Simulation summary

[WC] HfWTi2Si4 in No. 6: density of states within about 0.2 eV of the Fermi energy = 0.548 states/eV per atom
[PBE] In in R-3m: V/N = 28 Å³/atom; vs measured: In (I4/mmm): volume 26.02 Å³/atom (diffraction)
[r2SCAN] Sr2CrAs2O9 in No. 11: magnetic moment per atom = 0.1 μB/atom
[optB88-vdW] Ba2TiSnO6 in P4/mmm: calculated lowest direct band-gap energy E_dir = 2.734 eV